Calculated properties

β-Ge<sub>3</sub>N<sub>4</sub> [P6<sub>3</sub>/m], -2.25% uniaxial deformation along [1-100] / DFT (PBEsol) / volume 12.2 Å³ per atom
InGaAlAs<sub>3</sub> [Imm2] / DFT (PBE) / lattice constant a 4.157 Å / lattice constant b 4.164 Å / lattice constant c 17.68 Å / density 4.734 g/cm³ / mean distance to the nearest neighbour 2.523 Å / shortest distance from In to its first shell of neighbours 2.642 Å
Al2PAs [R3m] / DFT-LDA / elastic Debye temperature 448.0 K
CoNiSi<sub>4</sub> [I4<sub>1</sub>/amd], +1.6% uniaxial deformation along [110] / DFT (PBE) / density of states within about 0.4 eV of the Fermi level 0.205 states/eV per atom / energy relative to the unstrained cell 2.224 meV/atom / uniaxial stress, positive in tension 3.492 GPa
HfSnO<sub>4</sub> [P4/mmm] / DFT (PBEsol) (remark: doubtful) / static dielectric constant 27.3
CuCl<sub>2</sub> [Pnnm], under biaxial strain of -1% in the (010) plane / rev-vdW-DF2 / density of states within about 0.2 eV of the Fermi level 0.423 states/eV per atom / spin polarisation near the Fermi level -8.10 % / largest spin moment on one atom 0.426 μB / energy relative to the unstrained cell 1.151 meV/atom / mean in-plane stress, positive in tension -0.597 GPa [experiment: CuCl2 (C2/m): ordered moment 0.5 μB (for Cu, at 2 K, by neutron diffraction, on a powder)]
BaPbSn<sub>2</sub>F<sub>8</sub>, ultrathin sheet, isotropic in-plane strain of +3% / DFT (PBE) / ionization potential 6.03 eV
Sc<sub>2</sub>InGaSe<sub>6</sub> [P-3m1] / DFT (PBE) / formation energy -0.89 eV per atom
Pt<sub>3</sub>NiGe<sub>2</sub>Si<sub>2</sub> [Pm], under biaxial strain of +3% in the (001) plane / DFT (PBEsol) / lattice constant a 5.745 Å / lattice constant b 3.670 Å / lattice constant c 5.769 Å / density 11.54 g/cm³ / mean distance to the nearest neighbour 2.415 Å / shortest distance from Pt to its first shell of neighbours 2.438 Å
WMoO<sub>4</sub> [P2/c] / DFT (PBEsol) / formation energy -2.08 eV per atom
EuPdRhGe2 [P4/nmm] / PBE+U / largest spin moment on one atom 6.710 μB
orthorhombic ZnGeN<sub>2</sub> [Pna2<sub>1</sub>], under biaxial strain of -1.5% in the (100) plane / B3LYP / calculated band gap 3.55 eV [experiment: unstrained ZnGeN2 (Pna21): band gap 3.4 eV (direct)]
face-centered cubic Ir / DFT (PBE) / density of states within about 0.2 eV of the Fermi level 0.949 states/eV per atom / mean Fermi velocity 7.678 10⁵ m/s
HfRu<sub>2</sub>IrO<sub>8</sub> [P2/m] / DFT (PBEsol) / density of states within about 0.4 eV of the Fermi level 0.551 states/eV per atom
rock-salt InN [Fm-3m] / r2SCAN meta-GGA / bulk modulus 189 GPa [experiment: bulk modulus 170 GPa]
SrInVO<sub>4</sub> [I4mm], at 7.5 GPa / r2SCAN meta-GGA / spin polarisation near the Fermi level 40.70 % / largest spin moment on one atom 1.269 μB